Within DFT-r2SCAN, Bi2Te3 (space group R-3m) (+2.4% biaxial strain in the (0001) plane) is found to have a calculated VBM–CBM gap of 0.3 eV. Experiment gives unstrained Bi2Te3 (rhombohedral, R-3m) a band gap of 0.14 eV (ceramic, 300 K, FTIR optical absorption).

K2CuBiBr6 (space group Fm-3m) (at 4 GPa) was studied in RPBE, where its lowest optical phonon frequency at Γ (imaginary shown as negative) equals -53.16 1/cm.